In2AlAs3 (space group P3m1) by DFT (PBE) -> softest optical mode frequency at q = 0 (negative if unstable) 29.37 1/cm
ordered KAgSe0.5Te0.5 (space group P4mm) by DFT (PBEsol) -> softest optical mode frequency at q = 0 (negative if unstable) 17.81 1/cm
In2GaPSb2 (space group I-4m2), +2% uniaxial strain along [001] by optB86b-vdW -> softest optical mode frequency at q = 0 (negative if unstable) 39.48 1/cm
Cs4Ti2S5 (space group Cm) by PET-OMat-S (machine-learned potential) -> softest optical mode frequency at q = 0 (negative if unstable) 22.40 1/cm
AlTaO4 (space group Cmmm) by PET-OMAD-S (machine-learned potential) -> softest optical mode frequency at q = 0 (negative if unstable) 121.4 1/cm
SiO2 (space group P6322) by Tersoff (force field) -> softest optical mode frequency at q = 0 (negative if unstable) -186.5 1/cm
2H-WSe2 (space group P63/mmc), +1% biaxial strain in the (0001) plane, other dimensions held by DFT-LDA -> softest optical mode frequency at q = 0 (negative if unstable) 23.37 1/cm, ⟨ε_∞⟩ 12.87, polarization-averaged long-wavelength refractive index 3.588; vs lab value: unstrained WSe2 (P63/mmc): refractive index 4.5 (at 589 nm, only one index listed)
In2WO6 (space group P42/mnm), -1% biaxial strain in the (001) plane by DFT (PBE) -> softest optical mode frequency at q = 0 (negative if unstable) 60.66 1/cm
bütschliite K2CaC2O6, -2% biaxial strain in the (10-10) plane by DFT (PBEsol) -> softest optical mode frequency at q = 0 (negative if unstable) 60.50 1/cm, ⟨ε_∞⟩ 2.648, polarization-averaged long-wavelength refractive index 1.627; vs lab value: unstrained K2CaC2O6 (R-3m): refractive index 1.605 (at 589 nm, in the basal plane)
1T-TiSe2 (space group P-3m1), at 3 GPa by r2SCAN+D3(BJ) -> softest optical mode frequency at q = 0 (negative if unstable) 151.3 1/cm
cubic LaAlO3, -1.5% uniaxial strain along [111] by PET-OMAD-S (machine-learned potential) -> softest optical mode frequency at q = 0 (negative if unstable) 92.99 1/cm
AlPO4 (space group I-4), +2.4% uniaxial strain along [110], other dimensions held by DFT (PBEsol) -> softest optical mode frequency at q = 0 (negative if unstable) 102.6 1/cm
1T-NbSe2 (space group P-3m1) by optB88-vdW -> softest optical mode frequency at q = 0 (negative if unstable) 144.3 1/cm
dhcp Al, +1% biaxial strain in the (0001) plane by DFT (PBEsol) -> softest optical mode frequency at q = 0 (negative if unstable) 87.65 1/cm
WTi2VO8 (space group Pm) by PET-OMat-S (machine-learned potential) -> softest optical mode frequency at q = 0 (negative if unstable) 18.09 1/cm
KAg4In6 (space group P-6m2) by DFT-LDA -> softest optical mode frequency at q = 0 (negative if unstable) 37.63 1/cm
La2AlAs3 (space group P-6m2) by PET-MAD-S 1.6 (machine-learned potential) -> softest optical mode frequency at q = 0 (negative if unstable) -37.03 1/cm
MgZnO2 (space group Pmn21) by rigid-ion Morse (force field) -> softest optical mode frequency at q = 0 (negative if unstable) 71.68 1/cm
CsCuO2 (space group Cmcm), -0.75% biaxial strain in the (001) plane by DFT (PBEsol) -> softest optical mode frequency at q = 0 (negative if unstable) 54.37 1/cm
GaAl2As2Sb (space group P3m1) by PET-OMAD-S (machine-learned potential) -> softest optical mode frequency at q = 0 (negative if unstable) 50.22 1/cm
AlN (space group P-6m2) by vdW-DF-C09 -> softest optical mode frequency at q = 0 (negative if unstable) -323.8 1/cm
HgPdSi2 (space group Cmcm) by PET-OMat-S (machine-learned potential) -> softest optical mode frequency at q = 0 (negative if unstable) -54.19 1/cm
NaZnAs (space group P4/nmm), +0.75% biaxial strain in the (001) plane by SevenNet-l3i5 (machine-learned potential) -> softest optical mode frequency at q = 0 (negative if unstable) 77.15 1/cm
ZnSiN2 (space group R3m) by DFT-LDA -> softest optical mode frequency at q = 0 (negative if unstable) 168.5 1/cm
Y2Hf3C4P (space group R3m) by PET-MAD-S 1.6 (machine-learned potential) -> softest optical mode frequency at q = 0 (negative if unstable) 66.13 1/cm
ordered Ta0.5Nb0.5Sb (space group Imm2) by PET-MAD-S 1.6 (machine-learned potential) -> softest optical mode frequency at q = 0 (negative if unstable) 100.8 1/cm
K2PtSeS (space group Pmmm), -1.6% biaxial strain in the (001) plane by DFT-LDA -> softest optical mode frequency at q = 0 (negative if unstable) 38.56 1/cm
LiCH3O3 (space group Pna21) by MACE-MPA-0+D3(BJ) (machine-learned potential) -> softest optical mode frequency at q = 0 (negative if unstable) 43.95 1/cm
SnGe (space group P63mc) by MACE-MPA-0 (machine-learned potential) -> softest optical mode frequency at q = 0 (negative if unstable) 48.48 1/cm
In2AlSb3 (space group I-4m2), +0.5% biaxial strain in the (001) plane by r2SCAN meta-GGA -> softest optical mode frequency at q = 0 (negative if unstable) 42.24 1/cm
SnGe3S2Se2 (space group Imm2) by DFT (PBE) -> softest optical mode frequency at q = 0 (negative if unstable) -127.7 1/cm
Sn2SSe (space group Pmn21), at 1.5 GPa by DFT-LDA -> softest optical mode frequency at q = 0 (negative if unstable) 39.60 1/cm